crystal; space group; case; lab value; functional; result
AgInCr4Se8; F-43m; -; -; PBEsol; "unit-cell parameter a 10.64 Å; density ρ 5.859 g cm⁻³; nearest-neighbor distance averaged over all atoms 2.512 Å; minimum distance from Ag to its nearest neighbors 2.558 Å; maximum distance from Ag to its first-shell neighbors 2.558 Å"
hexagonal close-packed Mo; -; -; Mo (bcc, Im-3m): density = 10.22 g/cm³ (293 K); PBEsol; "density ρ 10.20 g cm⁻³; nearest-neighbor distance averaged over all atoms 2.732 Å; unit-cell parameter a 2.732 Å; lattice parameter c 4.836 Å; average distance from the Mo site to its 12 nearest neighbors 2.809 Å"
Ga2Sn intermetallic; P63/mmc; -; -; SevenNet-l3i5 (machine-learned potential); volume per atom 22 Å³ per atom
Co2SSb2O; Pm; -0.75% biaxial strain in the (010) plane; -; PBE; "maximum distance from S to its first-shell neighbors 2.475 Å; relative change in the (010) interplanar spacing 0.657 %"
HfVO4 (hafnium vanadium oxide); P-421m; ferromagnetic configuration; -; TPSS; "density of states within about 0.4 eV of the Fermi energy 0.343 states/eV per atom; DOS spin polarization near E_F 99.41 %; maximum spin magnetic moment on a single atom 1.008 Bohr magnetons"
MoS2 (molybdenum sulfide); -; 2D sheet; -; PBEsol; "nearest-neighbor distance averaged over all atoms 2.391 Å; thickness between the outermost atoms 3.117 Å; unit-cell parameter a 3.141 Å; average distance from the Mo site to its 6 nearest neighbors 2.391 Å"
Mg3FeF8 (magnesium iron fluoride); Cmmm; -; -; TPSS; maximum spin magnetic moment on a single atom 3.416 Bohr magnetons
rhombohedral BaTiO3; R3m; -0.5% [0001] uniaxial strain; unstrained BaTiO3 (R3m): volume = 12.83 Å³/atom (diffraction); vdW-DF-cx; volume per atom 13 Å³ per atom